With SevenNet-0+D3(BJ) (machine-learned potential), we obtain for Ga2O3 (Pnma) an atomic volume of 11.5 Å³/atom. Experiment gives Ga2O3 (C2/m) a volume of 10.44 Å³/atom (273 K, diffraction).

With HISS, we obtain for Ba3SrGa4Si4 (P-6m2) (under uniaxial strain of -2.25% in the [0001] direction) an atomic volume of 25.5 Å³/atom.

Calculations on BaLa2Ag (P4mm) with PBEsol yield an atomic volume of 34.0 Å³/atom.

Calculations on NiAg3 (I4/mmm) with HISS yield an atomic volume of 15.8 Å³/atom.

Calculations on AlSb (F-43m) (-1.5% biaxial strain in the (110) plane) with PBEsol yield an atomic volume of 28.8 Å³/atom. In the lab, unstrained AlSb (F-43m) shows a volume of 28.86 Å³/atom (diffraction).

With HSE03, we obtain for Rb2NaCe3S6 (C2/m) an atomic volume of 28.9 Å³/atom.

Calculations on ZnCdSn2Sb4 (I-4) with PBEsol yield an atomic volume of 32.6 Å³/atom.

Calculations on Cs2NaAlBr5F (I4mm) with r2SCAN yield an atomic volume of 30.0 Å³/atom.

Calculations on Pt3B2 (R-3c) with PET-OMAD-S (machine-learned potential) yield an atomic volume of 12.1 Å³/atom.

With SevenNet-l3i5 (machine-learned potential), we obtain for KLiZnTe2 (P3m1) an atomic volume of 30.4 Å³/atom.

Calculations on KTlSe3 (Cmc21) with PET-OMAD-S (machine-learned potential) yield an atomic volume of 28.0 Å³/atom.

Calculations on Y4HfZrN6 (C2/m) ((001) in-plane biaxial strain of -2.4%) with r2SCAN yield an atomic volume of 13.0 Å³/atom.

With OFR2, we obtain for GaAl3N4 (P-4m2) ((001) in-plane biaxial strain of -3.6%) an atomic volume of 10.3 Å³/atom.

With HSE06+D3(BJ), we obtain for HfZrSe2Te2 (P-3m1) an atomic volume of 25.8 Å³/atom.

Calculations on ScLaRu2Sn2 (P4mm) with r2SCAN yield an atomic volume of 23.4 Å³/atom.

With PET-MAD-S 1.6 (machine-learned potential), we obtain for Li5BrI4 (I4/mmm) an atomic volume of 25.8 Å³/atom.